DFT results

Mn2TlAs2 [I4/mmm, tetragonal] by DFT-r2SCAN -> average volume per atom 22 Å³/atom
Ni2O(SO4) [I41/amd, tetragonal] by DFT-HSE06 -> average volume per atom 11 Å³/atom
NiFeHfO5 [Pc, monoclinic] by r2SCAN+U -> average volume per atom 11 Å³/atom
AgBr [P-421m] by r2SCAN+rVV10 -> average volume per atom 24 Å³/atom [measured: AgBr (Fm-3m): volume 24.07 Å³/atom (diffraction)]
Ta5B2As [I4/mcm, tetragonal] by DFT-r2SCAN -> average volume per atom 14 Å³/atom
BaCu3Ga5 [P6/mmm, hexagonal] by DFT-r2SCAN -> average volume per atom 20 Å³/atom
BiCrBPTe6 [P21, monoclinic] by r2SCAN+rVV10 -> average volume per atom 27 Å³/atom
Ti2VFe3Ge3 [Pnma, orthorhombic] by DFT-r2SCAN -> average volume per atom 14 Å³/atom
FeRhBe2 [Fm-3m, cubic] by DFT-r2SCAN -> average volume per atom 10 Å³/atom
Ga2O [P21/c, monoclinic] by DFT-r2SCAN -> average volume per atom 17 Å³/atom
Ba3Sc2GeV2AsO5 [I4mm] by DFT-r2SCAN -> average volume per atom 18 Å³/atom
CuSiO [C222] by DFT-r2SCAN -> average volume per atom 14 Å³/atom
clinopyroxene ZnSiO3, no spin by r2SCAN+U+rVV10 -> average volume per atom 11 Å³/atom [measured: ZnSiO3 (C2/c): volume 11.05 Å³/atom (diffraction)]
Cs4CuAu3Ge4S16 [Cmmm] by DFT-r2SCAN -> average volume per atom 34 Å³/atom
Y3PdH5 [Pmmm, orthorhombic] by DFT-r2SCAN -> average volume per atom 13 Å³/atom
K5SiN3 [P-62m, hexagonal] by DFT-r2SCAN -> average volume per atom 22 Å³/atom
Al2MoO5 [P21/c] by DFT-r2SCAN -> average volume per atom 9 Å³/atom
Ta3Cr2Be12C10 [P4/mmm, tetragonal] by DFT-r2SCAN -> average volume per atom 8 Å³/atom
In8C [P21/c, monoclinic] by DFT-r2SCAN -> average volume per atom 25 Å³/atom
TiTa2Fe4IrSn3 [I-4m2] by DFT-r2SCAN -> average volume per atom 16 Å³/atom
Ti2GeO6 [P42/mnm] by r2SCAN+rVV10 -> average volume per atom 10 Å³/atom
ScTiCoPd5 [P4/mmm] by DFT-r2SCAN -> average volume per atom 15 Å³/atom
LaRhB [Pbam] by DFT-r2SCAN -> average volume per atom 18 Å³/atom
Mo2CoNiPt3 [C2/m] by DFT-r2SCAN -> average volume per atom 14 Å³/atom
ScSn3Bi5 [P3m1, trigonal] by r2SCAN+rVV10 -> average volume per atom 34 Å³/atom
ZrSnO3 [R-3, rhombohedral] by r2SCAN+rVV10 -> average volume per atom 17 Å³/atom
Sr4ON2 [C2/m, monoclinic] by DFT-r2SCAN -> average volume per atom 22 Å³/atom
VO2F [Cc, monoclinic] by DFT-r2SCAN -> average volume per atom 11 Å³/atom
Ga(CO3)F [P21/c, monoclinic] by r2SCAN+rVV10 -> average volume per atom 12 Å³/atom
LuIrO4 [C2/m, monoclinic] by DFT-r2SCAN -> average volume per atom 12 Å³/atom
Sr2CuTaO6 [R-3, rhombohedral] by r2SCAN+U -> average volume per atom 12 Å³/atom
LaCo2AlO5 [C2/c] by r2SCAN+U -> average volume per atom 11 Å³/atom